Simulation summary

tetragonal Ca$_{2}$Mn$_{2}$N in P4/mmm, (001)-plane biaxial strain: +1%
functional: r²SCAN+rVV10
density of states within about 0.4 eV of the Fermi level: 0.647 states/eV per atom

L12 FeAu$_{3}$
functional: EAM (force field)
remark: not the ground state
shear modulus (Hill average): 46.67 GPa
Young's modulus (Hill average): 128.9 GPa
elastic constant C11: 218.1 GPa
elastic constant C12: 162.0 GPa
elastic constant C44: 65.65 GPa
Poisson's ratio (Hill average): 0.381

cubic Ag$_{2}$CdPb in Fm$\bar{3}$m, fixed Li$_{2}$CdPb cell
functional: PET-OMat-S (machine-learned potential)
elastic constant C11: 86.82 GPa
elastic constant C12: 91.68 GPa
elastic constant C44: 21.10 GPa

monoclinic ordered SnS$_{1.25}$Se$_{0.75}$ in Pm, ordered Pm structure with 50% unlike-atom pairs
functional: revTPSS
remark: doubtful: it includes the strain energy of another functional's geometry
formation energy: -0.43 eV per atom

monoclinic RuCoNi in P2$_{1}$/m
functional: DFT-PBE
net magnetic moment: 0.48 μB per atom

orthorhombic TiTaNbAl$_{9}$ in Fmm2
functional: DFT-PBEsol
remark: doubtful: it includes the strain energy of another functional's geometry
formation energy: -0.39 eV per atom

rhombohedral ordered Ga$_{0.2}$Al$_{0.8}$P in R3m, (0001)-plane biaxial strain: +3%
functional: DFT (r2SCAN)
computed band gap: 1.69 eV

Na4PbO3 in Cc
functional: DFT (LDA)
hole mass (harmonic mean over directions): 3.698 m_e

orthorhombic LiC in Immm, +2% biaxial strain in (001), no Poisson relaxation
functional: DFT-PBE
mean electron effective mass: 0.62 electron masses

monoclinic ordered SrI$_{0.25}$Br$_{1.75}$ in Cm
functional: DFT (r2SCAN)
formation energy: -2.46 eV per atom

trigonal ordered In$_{0.5}$Sc$_{0.5}$N in P3m1, pressure: 3 GPa
functional: hybrid DFT (HSE06)
computed smallest direct gap: 2.608 eV

triclinic ordered GaP$_{0.25}$As$_{0.25}$Sb$_{0.5}$ in P1, +1.5% uniaxial strain parallel to [100]
functional: DFT-PBE
longest distance from Ga to its first shell of neighbours: 2.717 Å
mean transverse strain: -0.327 %

clinopyroxene magnesium metagermanate, +3.6% uniaxial strain parallel to [001]
functional: rigid-ion Morse (force field)
volume: 12.4 Å³ per atom
expt.: unstrained MgGeO3 (C2/c): volume 10.88 Å³/atom (293 K, diffraction)

CdHgSSe in R3m, at 4 GPa
functional: PET-MAD-S 1.6 (machine-learned potential)
volume: 25.7 Å³ per atom

trigonal InGaAlP$_{3}$ in P3m1
functional: DFT-PBE
formation energy: -0.41 eV per atom

MgAgAs-type hafnium nickel tin
functional: DFT-PBE
volume: 19.2 Å³ per atom
expt.: volume 18.76 Å³/atom (diffraction)

tetragonal Nd$_{2}$AgGa in P4/mmm, pressure: 6 GPa
functional: DFT-PBEsol
volume: 22.1 Å³ per atom

tetragonal Ba$_{3}$SnTi$_{2}$O$_{9}$ in P4/mmm, +0.8% uniaxial strain parallel to [001]
functional: DFT-PBE
lattice constant a: 4.083 Å
lattice constant c: 12.32 Å
density: 6.226 g/cm³
mean distance to the nearest neighbour: 2.190 Å
shortest distance from Sn to its first shell of neighbours: 2.042 Å
longest distance from Sn to its first shell of neighbours: 2.159 Å

orthorhombic ordered W$_{0.5}$Mo$_{0.5}$Pt in Pmm2
functional: EAM (force field)
remark: without LO-TO splitting
highest zone-center phonon frequency: 166 cm⁻¹

rhombohedral B$_{2}$AsSb in R3m
functional: HSE06@PBE
computed band gap: 1.28 eV

tetragonal barium aluminum tantalate in P4/mmm, pressure: 12 GPa
functional: DFT-PBEsol
volume: 12.0 Å³ per atom

W3Sb7 in Im-3m
functional: DFT-PBEsol
formation energy: 0.14 eV per atom

tetragonal ordered Hf$_{0.5}$Zr$_{0.5}$Se$_{2}$ in P$\bar{4}$m2
functional: optB86b-vdW
lowest optical phonon at the zone centre (negative if imaginary): -43.78 cm⁻¹

orthorhombic NaTlZn$_{2}$Br$_{6}$ in Pmm2, pressure: 5 GPa
functional: HSE06@PBE
computed band gap: 3.16 eV

orthorhombic IrRh in Pmmm, -1.5% uniaxial strain parallel to [001]
functional: WC
density of states within about 0.2 eV of the Fermi level: 1.105 states/eV per atom

hexagonal GaAlNSb in P$\bar{6}$m2
functional: DFT-PBE
volume: 21.0 Å³ per atom

tetragonal GeTiO$_{4}$ in P$\bar{4}$2$_{1}$m, fixed GeSiO$_{4}$ cell
functional: DFT-PBE
computed band gap: 1.67 eV

Fe7Ni in Im-3m, -1.5% uniaxial strain along [110]
functional: DFT-PBE
density: 8.127 g/cm³
mean distance to the nearest neighbour: 2.450 Å
shortest distance from Fe to its first shell of neighbours: 2.450 Å
longest distance from Fe to its first shell of neighbours: 2.474 Å
mean transverse strain: 0.450 %

hexagonal Cd$_{2}$AsF in P$\bar{6}$m2
functional: DFT-PBEsol
computed band gap: 0.00 eV

cubic PTO
functional: GW (G0W0 from PBE)
computed band gap: 3.04 eV

CoCrS$_{2}$Br$_{2}$, two-dimensional (2D) nanosheet, under an in-plane biaxial strain of -0.5%
functional: DFT-PBE
mean distance to the nearest neighbour: 2.356 Å
height between the outermost atoms: 5.588 Å
shortest distance from S to its first shell of neighbours: 2.256 Å
longest distance from S to its first shell of neighbours: 2.366 Å

Pb2BiNbO6 in Pmm2
functional: r²SCAN+rVV10
lattice constant a: 3.925 Å
lattice constant b: 7.928 Å
lattice constant c: 5.323 Å
density: 8.143 g/cm³
mean distance to the nearest neighbour: 2.080 Å